compound  symmetry  system  method  remark  result  observed
kesterite Cu₂ZnSnSe₄  -  +1.5% shear strain between [100] and [001]  r2SCAN  -  mean nearest-neighbor separation 2.439 Å; minimum first-shell coordination distance d_min of Zn 2.458 Å; maximum distance from Zn to its first-shell neighbors 2.468 Å  -
SrMnZnAs  No. 129  -  MACE-MPA-0 (machine-learned potential)  -  formation enthalpy -0.45 eV per atom  -
Zn₂SSe  No. 160  at 1.5 GPa  PBEsol  -  hole conductivity effective mass (directional harmonic mean) 0.283 mₑ  -
MnPd₂Ni  No. 123  -  LDA  not the ground state  elastic stiffness constant C12 90.32 GPa; elastic stiffness constant C13 164.1 GPa; elastic stiffness constant C33 220.2 GPa; elastic stiffness constant C44 104.6 GPa; largest local spin magnetic moment μ_spin 3.525 μ_B; mL (most magnetic element) 0.022 μ_B  -
AgGaSe₂O₈  No. 12  +1.2% uniaxial strain along [001]  PBEsol  -  average volume per atom 13.6 A^3/atom  -
chalcopyrite CuBSe₂  No. 122  -  r2SCANh  -  computed bandgap 2.32 eV  -
La₄SbTe₃  No. 65  -  PET-MAD-S 1.6 (machine-learned potential)  -  lowest ω_opt(Γ) (< 0 if imaginary) 44.91 cm⁻¹  -
Nb₆Mo  No. 148  -  PET-OMAD-S (machine-learned potential)  -  lowest ω_opt(Γ) (< 0 if imaginary) 111.3 cm⁻¹  -
Fe3Pt12Al  P4/mmm  +1.5% biaxial strain in the (001) plane  HSE06  -  near-Fermi-level density of states (DOS, window half-width ≈ 0.4 eV) 0.415 states/eV per atom; spin polarisation of the electronic states near the Fermi level -7.61 %; largest local spin magnetic moment μ_spin 3.902 μ_B  -
CsCuBr3  I4/mmm  +2.4% uniaxial strain along [001], other dimensions held  vdW-DF-C09  -  computed bandgap 0.34 eV  unstrained CsCuBr3 (orthorhombic, face-sharing octahedral dimers, C2221): band gap 1.8 eV (powder, 300 K, diffuse reflectance UV-Vis)
CoPd₄Ni₂Ag  No. 99  -  MACE-MPA-0 (machine-learned potential)  -  elastic stiffness constant C44 84.24 GPa; Poisson's ratio (Voigt–Reuss–Hill average) 0.323; longitudinal acoustic velocity (polycrystalline average) 4.768 km/s; speed of sound (shear waves, polycrystal) 2.440 km/s; ΘD (elastic) 336.4 K  -
InAlSb₂  No. 160  -1% biaxial strain in the (0001) plane  r2SCAN  -  cell parameter a 4.456 Å; lattice parameter c 22.19 Å; ρ 5.030 g/cm^3; mean nearest-neighbor separation 2.706 Å; minimum first-shell coordination distance d_min of Al 2.668 Å; maximum distance from Al to its first-shell neighbors 2.707 Å  -
V₂SiGe  No. 26  -  PBEsol+DMFT  -  maximum PM-phase persistent d-shell moment 0.609 μ_B; largest unscreened (instantaneous) d-shell local moment 1.971 μ_B; quasiparticle mass renormalization 1.638  -
NaBaHgBi  F-43m  -  HSE06  -  cell parameter a 8.153 Å; ρ 6.984 g/cm^3; mean nearest-neighbor separation 3.530 Å; minimum first-shell coordination distance d_min of Ba 3.530 Å; maximum distance from Ba to its first-shell neighbors 3.530 Å  -
post-perovskite MgGeO₃  -  -  TASK  -  electron effective mass 0.36 mₑ  -
moganite (SiO₂)  No. 15  +1.6% biaxial strain in the (010) plane, other dimensions held  PBEsol  -  electron effective mass 0.51 mₑ  SiO2 (amorphous): electron mass 0.5 m_e (film, tunnelling effective mass, thermally grown thin oxide, Fowler-Nordheim tunnelling)
TiZr₃Pt₄  No. 47  -  PET-OMat-S (machine-learned potential)  without LO-TO splitting  highest-frequency Γ mode without LO–TO splitting 238 cm⁻¹  -
HfTiZr₂O₂  No. 1  -  r2SCAN  -  near-Fermi-level density of states (DOS, window half-width ≈ 0.4 eV) 0.325 states/eV per atom; E_rel (reference: Pm ordering, 46% unlike pairs) -1.244 meV atom⁻¹  -
Fe₉Mo₃Co₂  No. 38  at 15 GPa  PBEsol  -  net spin moment 1.32 μB/atom  -
Mg7Zn  P-6m2  +1% uniaxial strain along [1-100], other dimensions held  r2SCAN  doubtful  near-Fermi-level density of states (DOS, window half-width ≈ 0.2 eV) 0.288 states/eV per atom  -
Al5NAs2Bi2  R3m  -  PET-OMat-S (machine-learned potential)  -  formation enthalpy -0.05 eV per atom  -
Ba₄SrCdN₂Bi₂  No. 65  -  AM05  -  average volume per atom 30.0 A^3/atom  -
Zr3Te2  I4/mmm  -  r2SCAN+D3(BJ)  -  near-Fermi-level density of states (DOS, window half-width ≈ 0.2 eV) 0.418 states/eV per atom  -
KAl₆  No. 221  -  r2SCAN  -  average volume per atom 34.6 A^3/atom  -